Simulation summary

When Cs8CrO5(N3)3F [P1] is calculated with hybrid DFT (HSE06), the calculated least direct gap is 1.83 eV and the calculated band gap with spin-orbit coupling is 1.80 eV.
We ran DFT (r2SCAN) on GaRuNbO6 [P-1] and found that its calculated least direct gap is 0.54 eV.
We ran r2SCAN+rVV10 on the tin iridium oxide SnIr₂O₆ [C2/m] (spin-restricted) and found that its calculated least direct gap is 0.51 eV.
We ran DFT (r2SCAN) on Mg₂Zn₂SiN₄ [Pbca] and found that its calculated least direct gap is 0.49 eV.
We ran hybrid DFT (HSE06) on NiAl₂GeO₆ [R3] and found that its calculated least direct gap is 5.25 eV, its density is 5.22 g/cm³ and its energy above competing phases is 54 meV/atom.
When the tin vanadium oxide SnV₂O₅ [P2₁/c] is calculated with r2SCAN+U+rVV10, the calculated least direct gap is 1.22 eV.
Experimentally, Cs2Te (Pnma) has a band gap of 3.2 eV (p-type). When the cesium telluride Cs₂Te [P3̄m1] is calculated with DFT (r2SCAN), the calculated least direct gap is 2.33 eV.
When Tl₂Sb₂TeSeS₂ [P1̄] is calculated with vdW-DF-cx, the calculated least direct gap is 0.45 eV.
When the strontium calcium oxide SrCaO₂ [P3̄m1] (spin-restricted) is calculated with DFT (r2SCAN), the calculated least direct gap is 3.78 eV.
When Mg2W3O8 [P63mc] is calculated with r2SCANh, the calculated least direct gap is 2.95 eV, the density is 8.49 g/cm³ and the energy above competing phases is 19 meV/atom.
When the gadolinium molybdenum oxide GdMoO₃ [Pnma] is calculated with r2SCAN+U, the calculated least direct gap is 2.98 eV.
When Mg4Ru2O9 [P-3c1] is calculated with hybrid DFT (HSE06), the calculated least direct gap is 2.85 eV.
We ran hybrid DFT (HSE06) on MgBeC [P4/nmm] and found that its calculated least direct gap is 2.61 eV.
We ran r2SCAN+rVV10 on the bismuth gold scandium oxide BiAuSc₂O₆ [Imm2] and found that its calculated least direct gap is 1.71 eV.
We ran DFT (r2SCAN) on MgGa₂GeO₆ [Imma] and found that its calculated least direct gap is 2.82 eV.
As measured, Be2SiO4 (R-3) has a band gap of 8.5 eV (single crystal, 300 K, estimate from VUV reflection and luminescence excitation spectra). When Be2SiO4 [Pmn21] is calculated with hybrid DFT (HSE06), the calculated least direct gap is 8.12 eV.
When the nickel molybdenum oxide Ni₂MoO₆ [P1̄] is calculated with r2SCAN+U, the calculated least direct gap is 1.01 eV.
We ran r2SCAN+U on the copper iron aluminum oxide Cu₂FeAlO₅ [P1] and found that its calculated least direct gap is 0.86 eV.
We ran r2SCAN+U on NiFe3O5F [C2] and found that its calculated least direct gap is 2.37 eV.
We ran hybrid DFT (HSE06) on Li₂Mn(SO₄)₂ [P2₁/c] and found that its calculated least direct gap is 6.42 eV, its density is 2.71 g/cm³ and its energy above competing phases is -3 meV/atom.
When the copper gallium vanadium nitride CuGa₂VN₄ [I4̄2m] is calculated with DFT (r2SCAN), the calculated least direct gap is 0.64 eV.
Experiment gives Cu3(AsO4)2 (P21/c) a density of 5.032 g/cm³ (synthetic monoclinic P21/c, X-ray density from cell). When α-Cu₃(AsO₄)₂ [P2₁/c] is calculated with PBE0, the calculated least direct gap is 4.65 eV, the density is 5.18 g/cm³ and the energy above competing phases is 6 meV/atom.
When the zinc aluminum sulfide ZnAl₂S₄ [P1] is calculated with DFT (r2SCAN), the calculated least direct gap is 3.49 eV.
When the thallium silver bismuth fluoride TlAgBiF₆ [Cmmm] is calculated with hybrid DFT (HSE06), the calculated least direct gap is 2.87 eV and the calculated band gap with spin-orbit coupling is 2.59 eV.
We ran hybrid DFT (HSE06) on MgAl₂SbAsSe₄ [R3̄m] and found that its calculated least direct gap is 0.78 eV.
We ran hybrid DFT (HSE06) on Y₈MnFe₄Sc₃O₂₄ [Cc] and found that its calculated least direct gap is 2.94 eV, its calculated band gap with spin-orbit coupling is 2.90 eV, its density is 5.41 g/cm³ and its energy above competing phases is 32 meV/atom.
We ran PBE0 on the calcium palladium rhodium fluoride Ca₄Pd₃RhF₁₆ [P1̄] and found that its calculated least direct gap is 3.37 eV and its density is 4.34 g/cm³.
When the lithium manganese tin oxide Li₄Mn₃Sn₂O₉ [P6₃cm] is calculated with r2SCAN+U, the calculated least direct gap is 1.45 eV.
We ran hybrid DFT (HSE06) on the cesium iron molybdenum oxide CsFeMoO₅ [Pna2₁] and found that its calculated least direct gap is 3.14 eV.
When Nb2O3 [R-3] is calculated with hybrid DFT (HSE06), the calculated least direct gap is 0.62 eV.
We ran r2SCAN+rVV10 on GeV₃OS₄ [P1̄] and found that its calculated least direct gap is 0.10 eV.
We ran DFT (r2SCAN) on the magnesium niobium oxide Mg₃NbO₅ [P1] and found that its calculated least direct gap is 1.21 eV.